{"formula": "monoclinic ordered PbGeSe1.5Te1.5", "sg": "Cm", "xc": "DFT-LDA", "V/N [A^3/atom]": 26.3}
{"formula": "YScInN3", "sg": "I4mm", "xc": "DFT (PBE)", "V/N [A^3/atom]": 13.1}
{"formula": "GeAsSe", "sg": "Pnna", "experiment": "volume 24.94 Å³/atom (diffraction)", "xc": "r2SCAN+D3(BJ)", "V/N [A^3/atom]": 25.7}
{"formula": "zinc-blende Sn0.5Ge0.5", "xc": "DFT (PBEsol)", "V/N [A^3/atom]": 28.6}
{"formula": "rutile TiO2", "sg": "P4_2/mnm", "experiment": "volume 10.41 Å³/atom (diffraction)", "xc": "PET-OMAD-S+D3(BJ) (machine-learned potential)", "V/N [A^3/atom]": 10.2}
{"formula": "orthorhombic ordered W0.5Mo0.5O3", "sg": "Amm2", "xc": "rev-vdW-DF2", "V/N [A^3/atom]": 12.7}
{"formula": "theta-TaN", "sg": "P-6m2", "experiment": "volume 10.78 Å³/atom (diffraction)", "xc": "MACE-MPA-0 (machine-learned potential)", "V/N [A^3/atom]": 10.9}
{"formula": "rhombohedral AlGa2ScO6", "sg": "R3", "xc": "DFT (PBE)", "V/N [A^3/atom]": 10.1}
{"formula": "CuTlSe2", "sg": "I-42d", "experiment": "volume 24.81 Å³/atom (diffraction)", "xc": "PET-OMat-S (machine-learned potential)", "V/N [A^3/atom]": 26.6}
{"formula": "Ga3Al2AsSb4", "sg": "Imm2", "xc": "PET-OMAD-S (machine-learned potential)", "V/N [A^3/atom]": 27.5}
{"formula": "ZrTiSi2N4O2", "sg": "P1", "xc": "DFT (PBE)", "V/N [A^3/atom]": 14.7}
{"formula": "cubic ScN", "experiment": "volume 10.94 Å³/atom (diffraction)", "xc": "DFT-LDA", "V/N [A^3/atom]": 10.8}
{"formula": "orthorhombic NbVO4", "sg": "Pmn2_1", "xc": "DFT-LDA", "V/N [A^3/atom]": 10.5}
{"formula": "rhombohedral SbAs3", "sg": "R-3m", "xc": "DFT (PBE)", "V/N [A^3/atom]": 25.4}
{"formula": "orthorhombic Mo2WTa3", "sg": "Amm2", "xc": "PET-OMAD-S (machine-learned potential)", "V/N [A^3/atom]": 16.5}
{"formula": "triclinic ordered Mg0.5Zn0.25Cd0.25Cl2", "sg": "P-1", "xc": "DFT-LDA", "V/N [A^3/atom]": 21.3}
{"formula": "orthorhombic Hf3SiO8", "sg": "Immm", "xc": "MACE-MPA-0 (machine-learned potential)", "V/N [A^3/atom]": 11.5}
{"formula": "monoclinic ZrSi2N4", "sg": "Cc", "xc": "SevenNet-l3i5+D3(BJ) (machine-learned potential)", "V/N [A^3/atom]": 10.8}
{"formula": "tetragonal ordered Ta0.5Nb0.5C", "sg": "P4/mmm", "xc": "DFT (PBEsol)", "V/N [A^3/atom]": 11.0}
{"formula": "tetragonal ordered Ga0.5Al0.5Sb", "sg": "P-4m2", "xc": "DFT (PBE)", "V/N [A^3/atom]": 30.0}
{"formula": "cubic ordered Hf0.25Zr0.75N", "sg": "Pm-3m", "xc": "DFT (PBEsol)", "V/N [A^3/atom]": 11.7}
{"formula": "monoclinic Co6Ru", "sg": "C2/m", "xc": "PET-OMat-S (machine-learned potential)", "V/N [A^3/atom]": 11.3}
{"formula": "cubic SnS2", "sg": "Fd-3m", "xc": "PET-OMat-S+D3(BJ) (machine-learned potential)", "V/N [A^3/atom]": 23.0}
{"formula": "tetragonal SiC3", "sg": "P-4m2", "xc": "DFT (PBEsol)", "V/N [A^3/atom]": 8.0}
{"formula": "orthorhombic Bi2Li", "sg": "Cmcm", "xc": "DFT (PBEsol)", "V/N [A^3/atom]": 26.7}
{"formula": "trigonal VWC", "sg": "P3m1", "xc": "r2SCAN meta-GGA", "V/N [A^3/atom]": 11.6}
{"formula": "CaZn2P2", "sg": "C2/m", "experiment": "CaZn2P2 (P-3m1): volume 19.31 Å³/atom (diffraction)", "xc": "PET-OMat-S (machine-learned potential)", "V/N [A^3/atom]": 19.4}
{"formula": "orthorhombic PtCs2Cl3F3", "sg": "Fmm2", "xc": "r2SCAN meta-GGA", "V/N [A^3/atom]": 26.2}
{"formula": "In2SiGeO7", "sg": "Imma", "xc": "r2SCAN meta-GGA", "V/N [A^3/atom]": 10.0}
{"formula": "AgCuZn2", "sg": "P4/mmm", "xc": "WC", "V/N [A^3/atom]": 13.7}
{"formula": "open-framework Si (Si24)", "sg": "Cmcm", "experiment": "Si (Fd-3m): volume 20.02 Å³/atom (298 K, diffraction)", "xc": "PBE+D2", "V/N [A^3/atom]": 21.4}
{"formula": "tetragonal Sn2Tl3CsCl12", "sg": "P-4m2", "xc": "r2SCAN+rVV10", "V/N [A^3/atom]": 27.5}